Sn2Cd3S2Te3 (space group R-3m)
functional: PET-MAD-S 1.6 (machine-learned potential)
remark: doubtful: the cell's symmetry or starting geometry may have kept it from a lower structure
ΔH_f: -0.42 eV per atom

tetragonal NiPdSi4 (space group P4/mmm, no. 123)
functional: PBEsol
volume: 14.4 Å³ per atom

tetragonal Ti2Au2Cu2InAl (space group P-4m2, no. 115)
functional: BEEF-vdW
ΔH_f: -0.23 eV per atom

β-HfMo2O8 (space group C2/c), +2% biaxial strain in the (001) plane, other dimensions held
functional: PBEsol
strain energy per atom: 7.857 meV/atom
average in-plane stress (σ_xx + σ_yy)/2 (tensile > 0): 4.681 GPa

trigonal CsGaCdBr6 (space group P312, no. 149), same cell size and shape as CsScCdBr6
functional: DD-r²SCANH
calculated VBM–CBM gap: 5.25 eV

CaAgCl3 (space group P-31m)
functional: SevenNet-0 (machine-learned potential)
remark: doubtful: it relaxed to a cell whose proportions differ from the given one's by over 8%
volume: 29.4 Å³ per atom

trigonal TiMoC (space group P31m, no. 157)
functional: WC
volume: 12.3 Å³ per atom

orthorhombic Zr2FeRh (space group Cmmm, no. 65)
functional: vdW-DF-cx
D(E) averaged from about 0.4 eV below to about 0.4 eV above E_F: 0.752 states/eV per atom
spin polarization near E_F: 25.09 %
maximum local spin moment: 1.075 μB

alpha-Sr2VO4 (space group I4/mmm)
functional: r2SCAN
volume: 13.1 Å³ per atom
observed: volume = 13.22 Å³/atom (diffraction)

tetragonal Ag5Al (space group P4/mmm, no. 123), under uniaxial strain of +1.5% in the [100] direction
functional: vdW-DF-C09
lowest zone-center optical phonon frequency (negative if imaginary): 62.23 1/cm

B2CS (space group I-42d)
functional: PBEsol
remark: doubtful
static dielectric constant κ: 9.3

CdZn3Se3Te (space group Pmm2)
functional: LDA
ΔH_f: -0.56 eV per atom

TiAu4 (space group I4/m), +0.75% uniaxial strain along [100]
functional: WC
D(E) averaged from about 0.2 eV below to about 0.2 eV above E_F: 0.680 states/eV per atom

tetragonal CaScSe2 (space group P4/mmm, no. 123)
functional: HSE06
calculated VBM–CBM gap: 0.00 eV

monoclinic Tl3In2I5 (space group C2/m, no. 12)
functional: r2SCAN
remark: doubtful
electron band mass: 0.30 m_0

Al3P2As (space group Imm2)
functional: MS0
volume: 21.4 Å³ per atom

InB4P5 (space group R3m)
functional: HSE06
ΔH_f: -0.23 eV per atom

MgHg2SSe2 (space group Cmc21)
functional: r2SCAN
electron band mass: 0.10 m_0

HfZrCoNi (space group Amm2)
functional: HSE12s
D(E) averaged from about 0.2 eV below to about 0.2 eV above E_F: 0.647 states/eV per atom
Fermi-surface average of v_F: 3.393 10⁵ m/s

rhombohedral Ba2CuAu (space group R3m, no. 160)
functional: PET-OMat-S (machine-learned potential)
G_H: 6.54 GPa
modulus of elasticity (Hill average): 16.01 GPa
C11: 41.99 GPa
C12: 16.37 GPa
C13: 1.44 GPa
C33: 5.75 GPa

cubic SrAg2In (space group F-43m, no. 216)
functional: LDA (VWN)
remark: doubtful
Fermi-surface average of v_F: 6.066 10⁵ m/s

monoclinic RhClI2 (space group C2/m, no. 12)
functional: MACE-MPA-0+D3(BJ) (machine-learned potential)
volume: 28.8 Å³ per atom

rhombohedral ordered Mg0.8Zn0.2O (space group R-3m, no. 166)
functional: r2SCAN
static dielectric constant κ: 12.0

Ca3BN3 (space group P4/mmm)
functional: RPA@r²SCAN
ΔH_f: -1.15 eV per atom